[PBE+D3(BJ)] BaPbSn2O6 (Pmm2), at 16 GPa: V/N = 13.2 Å³/atom
[rev-vdW-DF2] ordered W0.5Mo0.5SeTe (P3m1), +1.5% biaxial strain in the (0001) plane: V/N = 23.4 Å³/atom
[DFT (PBEsol)] CsInO2 (P6_3/mmc): V/N = 16.7 Å³/atom
[DFT (PBEsol)] Be12V (I4/mmm): V/N = 8.3 Å³/atom
[PBE+D3(BJ)] stannite Cu2ZnGeTe4, +2% biaxial strain in the (100) plane: V/N = 27.1 Å³/atom
[PET-OMat-S (machine-learned potential)] In2Ga2NAs3 (R3m): V/N = 23.1 Å³/atom
[DFT (PBE)] Ag2PdP2O7 (C2/c), +2% biaxial strain in the (010) plane: V/N = 14.6 Å³/atom; vs measured: unstrained Ag2PdP2O7 (C2/c): volume = 13.71 Å³/atom (293 K, diffraction)
[DFT (PBEsol)] Co5Pt2Cu (P3m1): V/N = 12.0 Å³/atom
[GFN1-xTB (tight binding)] ordered Sn0.5Si2Ge1.5C (Cm), +1% uniaxial strain along [001]: V/N = 17.8 Å³/atom
[SevenNet-0 (machine-learned potential)] Co4GeP (P-6m2): V/N = 11.1 Å³/atom
[DFT (PBEsol)] GePb5 (I-4m2), at 1 GPa: V/N = 36.8 Å³/atom
[DFT (PBEsol)] Ag2InAl3 (Fmm2): V/N = 18.3 Å³/atom
[MACE-MPA-0 (machine-learned potential)] Ba2LaTaS6 (Fm-3m), at 4 GPa: V/N = 26.5 Å³/atom
[DFT (PBEsol)] ZrVN2 (R-3m), at 4 GPa: V/N = 10.0 Å³/atom
[DFT-LDA] PbSnCSe (R3m): V/N = 24.9 Å³/atom
[DFT (PBE)] ordered Zr0.25Ti0.75O2 (P-4m2), +2.4% biaxial strain in the (001) plane: V/N = 12.6 Å³/atom
[DFT-LDA] Zn7S6Se (Imm2), -1.5% biaxial strain in the (001) plane: V/N = 18.8 Å³/atom
[WC] niobium pentoxide (Cmmm), -2.4% uniaxial strain along [100]: V/N = 13.7 Å³/atom; vs measured: unstrained Nb2O5 (C2/c): volume = 11.91 Å³/atom (diffraction)
[DFT (PBEsol)] Lu2RhCoC2 (Pmmm), -0.75% biaxial strain in the (100) plane: V/N = 14.2 Å³/atom
[DFT (PBE)] Co (Fm-3m): V/N = 10.9 Å³/atom; vs measured: volume = 11.13 Å³/atom (291 K, diffraction)
[DFT (PBE)] Cd2HgS2Se (P3m1): V/N = 27.5 Å³/atom
[MACE-MPA-0 (machine-learned potential)] ordered Ga0.375Al0.625N (Cm), -0.5% biaxial strain in the (001) plane: V/N = 11.0 Å³/atom
[SevenNet-l3i5 (machine-learned potential)] InGa5N6 (Cm), -1% biaxial strain in the (001) plane: V/N = 12.3 Å³/atom
[DFT (PBEsol)] CsCl-type YZn: V/N = 21.8 Å³/atom; vs measured: volume = 22.56 Å³/atom (diffraction)